Computed values

| Crystal | Symmetry | Case | Theory | Result | expt. |
|---|---|---|---|---|---|
| 1T-TaS2 | P-3m1 | +0.5% uniaxial strain along [1-100] | DFT-LDA | cell volume per atom 17.8 Å³ per atom | unstrained TaS2 (Fmm2): volume 35.06 Å³/atom (diffraction) |
| monoclinic TlNaSb2Te4 | C2/m | - | PET-OMAD-S (machine-learned potential) | bulk modulus 32 GPa | - |
| L21 Rh2MnGe | - | - | DFT (PBEsol) | net spin moment 1.17 Bohr magnetons per atom | saturation moment per atom 1.07 μB (L2_1) |
| monoclinic AgAu3Pd2 | C2/m | -0.5% (001) biaxial strain | EAM (force field) | energy relative to the unstrained structure 0.575 meV atom⁻¹; mean biaxial stress (tension positive) -1.159 GPa | - |
| h-BN-type magnesium oxide | - | - | DFT (PBEsol) | static dielectric constant 7.1 | MgO (Fm-3m): static permittivity 9.83 (low frequency) |
| SnI4 | P-43m | - | GLLB-SC | theoretical band gap 2.09 eV | SnI4 (Pa-3): optical gap 2.6 eV (film, UV-vis absorption) |
| orthorhombic Al3PAs2 | Imm2 | - | PET-OMat-S (machine-learned potential) | θD from elastic constants 420.4 K | - |
| rhombohedral ordered AlP0.5As0.5 | R3m | +2.4% (0001) biaxial strain | GFN1-xTB (tight binding) | cell volume per atom 22.2 Å³ per atom | - |